Computed values

According to PBEsol, In5GaP2As4 (Cm, no. 8) (remark: doubtful: it includes the strain energy of another functional's geometry) has a formation energy of -0.20 eV/atom.
At the WC level, W2MoSi6 (C222, no. 21) (+1.5% isotropic strain within the (001) plane) shows a theoretical band gap of 0.00 eV.
At the r2SCAN level, a 2D form of HfSeTe (both in-plane lattice constants changed by +2.4%) shows an energy relative to the unstrained cell of 10.93 meV/atom and a mean in-plane stress, positive in tension of 1.755 N/m.
According to PET-MAD-S 1.6 (machine-learned potential), ordered KBr0.5I0.5 (P4/mmm, no. 123) has a bulk modulus of 20 GPa.
According to PBE+D3, a 2D form of Sb2SSeI2 (both in-plane lattice constants changed by -1.5%) has an ionization potential of 6.03 eV.
According to revTPSS, NbVO4 (Cmmm, no. 65) (uniaxial [001] strain of +1.5%) has a density of states within about 0.2 eV of the Fermi level of 0.528 states/eV per atom, a spin polarisation near the Fermi level of 92.12 % and a largest spin moment on one atom of 1.704 μB.
According to PET-OMat-S (machine-learned potential), TaW5N6 (Pm, no. 6) (+1.6% isotropic strain within the (001) plane) has a volume of 10.6 Å³/atom.
According to MACE-MPA-0 (machine-learned potential), Mg2CdZnS4 (Cm, no. 8) has a bulk modulus of 57 GPa.
According to LDA, K3NaCrCl6 (R-3m, no. 166) (pressure: 8 GPa) has a density of states within about 0.4 eV of the Fermi level of 0.204 states/eV per atom, a spin polarisation near the Fermi level of 99.86 % and a largest spin moment on one atom of 3.343 μB.
According to r2SCAN+D3(BJ), TaSn3Se8 (P2/m) (-0.5% biaxial strain in the (010) plane) has a volume of 25.6 Å³/atom.
At the PET-OMat-S (machine-learned potential) level, ordered Sc0.75Al0.25N (C2/m, no. 12) shows a volume of 10.8 Å³/atom.
According to PBEsol+U, GdRu3 (Pm-3m, no. 221) has a magnetic moment of 1.58 μB/atom.
According to r2SCAN, beta-RuTa has a volume of 15.8 Å³/atom. In the lab, RuTa (Pm-3m) shows a volume of 16.19 Å³/atom (diffraction).
At the r2SCAN level, Ba4Sc2Fe2O9 (Fmmm, no. 69) shows a magnetic moment of 0.00 μB/atom.
At the LDA level, In2GaAlSb4 (Pm) (-0.8% biaxial strain in the (100) plane) shows a theoretical band gap of 0.00 eV.
According to PBEsol, a 2D form of ordered GaSe0.25S0.75 (uniaxially strained in-plane by +1.6%, normal to a shortest lattice vector, remaining dimensions unchanged) (remark: doubtful) has an ionization potential of 6.11 eV.
At the SCAN level, PtCoAl2 (P4/mmm, no. 123) shows a density of states within about 0.2 eV of the Fermi level of 0.296 states/eV per atom, a mean Fermi velocity of 7.571 10⁵ m/s, a spin polarisation near the Fermi level of 18.45 % and a largest spin moment on one atom of 0.975 μB.
According to PET-OMAD-S+D3(BJ) (machine-learned potential), β-Sb2Te3 (C2/m) has a volume of 28.4 Å³/atom. Measurements on Sb2Te3 (R-3m) find a volume of 31.24 Å³/atom (diffraction).
At the PBE level, Mg3V2Ga (Fd-3m, no. 227) shows a magnetic moment of 0.00 μB/atom.
According to PBEsol, ordered Sc0.6In0.4N (R-3m, no. 166) has an electron effective mass of 0.60 m_e.
According to MACE-MPA-0 (machine-learned potential), Lu2Hf2O7 pyrochlore has a volume of 12.7 Å³/atom.
At the PBEsol level, cubic SrTiO3 (Pm-3m) (+0.8% uniaxial strain along [111]) shows a theoretical band gap of 1.83 eV. Experiment gives unstrained SrTiO3 (cubic perovskite, Pm-3m) a band gap of 3.3 eV (indirect, approximate).
According to PBEsol, Fe3CoMnNi (P4mm, no. 99) (remark: doubtful) has a density of 8.970 g/cm³, a mean distance to the nearest neighbour of 2.446 Å, a lattice constant a of 2.446 Å, a lattice constant c of 10.52 Å and a mean distance from the Mn site to its 12 nearest neighbours of 2.449 Å.
According to r2SCAN, TaNbCN (P-6, no. 174) (remark: doubtful: it includes the strain energy of another functional's geometry) has a formation energy of -0.85 eV/atom.